Computed values

When Mg2Cd4SeTe5 (Pmm2, No. 25) is calculated with GLLB-SC, the harmonic mean of the directional hole effective masses is 0.325 mₑ.

Measurements on unstrained RbAu (Pm-3m) find a volume of 34.64 Å³/atom (diffraction). When RbAu (Pm-3m, No. 221) ((001)-plane biaxial strain: +2.25%) is calculated with RPBE, the average volume per atom is 44.2 Å^3/atom.

In the lab, unstrained ZnSnF6 (R-3) shows a volume of 13.55 Å³/atom (diffraction). We ran GGA-PBE on ZnSnF6 (Pm, No. 6) ((100)-plane biaxial strain: -3%) and found that its average volume per atom is 13.1 Å^3/atom.

We ran SevenNet-l3i5+D3(BJ) (machine-learned potential) on ordered InP0.5As0.5 (P-4m2, No. 115) (-1% strain applied along the [001] axis) and found that its ΔE vs. the undeformed cell is 0.511 meV atom⁻¹ and its tension-positive uniaxial stress is -0.596 GPa.

When TaMo3S5Te3 (Pm, No. 6) (under biaxial strain of -3.6% in the (001) plane, other dimensions fixed) is calculated with r²SCAN+rVV10, the near-Fermi-level density of states (DOS, window half-width ≈ 0.4 eV) is 0.245 states/eV per atom.

When Ni2PdIn3 (Cmmm, No. 65) is calculated with rSCAN, the computed energy gap is 0.00 eV.

We ran GGA-PBEsol on TaRuCoAl (P4mm, No. 99) ((001)-plane biaxial strain: -0.75%) and found that its average volume per atom is 13.5 Å^3/atom.

We ran SevenNet-0 (machine-learned potential) on PbSnZr2O6 (R3m) (remark: without LO-TO splitting) and found that its highest phonon wavenumber at q = 0 (without LO–TO splitting) is 740 1/cm.